DFT-LDA predicts that Sb4SeS3I4 (Pm) has a mean electron mass of 0.38 electron masses.
r2SCAN+SOC predicts that a (110) film of AgCuNiSn (about 9 Å thick, with In for the outermost Sn) has a work function of 4.49 eV.
rSCAN predicts that rubidium nickel chloride (P63/mmc) has a largest spin moment on one atom of 1.566 μB. Experimentally, it has an ordered moment of 1.3 μB (for Ni, extrapolated to 0 K, neutron diffraction).
LAK predicts that the (110) surface of TiCoBi (F-43m) (4.2 Å film) has an ionization potential of 4.14 eV.
DFT (PBE) predicts that a nanosheet of WSSe (R3m) (2-layer slab) has a calculated band gap of 0.96 eV. In experiments on WSSe (R3m), the optical gap is 1.84 eV (film, 1 layer, photoluminescence band centre).
DFT (PBEsol) gives neutral V_O (next to 1 Ti) in ordered BaZr0.5Ti0.5O3 (Cm) (calculated in a cell of 30 atoms) a mean outward shift of the defect site's first shell of neighbours of 0.396 Å and a largest shift of a host atom of 0.397 Å.
vdW-DF-C09 predicts that CoNiAs2(11-20) (P-3m1) (5.4 Å thick) has a density of states within about 0.2 eV of the Fermi level of 0.804 states/eV per atom.
DFT (PBEsol) predicts that neutral O_i in gallium(III) arsenide (P3m1) (calculated in a cell of 36 atoms) has a largest shift of a host atom of 0.472 Å.
DFT (PBEsol) predicts that zirconium diphosphide(010) (Pnma) (5.2 Å thick) has a density of states within about 0.2 eV of the Fermi level of 0.247 states/eV per atom.
PBE+D3(BJ) gives the (11-20) surface of InAlSbBi (R3m) (4.6 Å film) an electron affinity of 3.45 eV.
DFT (PBE) predicts that neutral V_Ge in hafnium germanate (Cmmm) (calculated in a cell of 24 atoms) has a mean outward shift of the defect site's first shell of neighbours of 0.286 Å and a largest shift of a host atom of 0.631 Å.
r2SCAN meta-GGA predicts that PdTeSe (P213) has a volume of 22.6 Å³ per atom.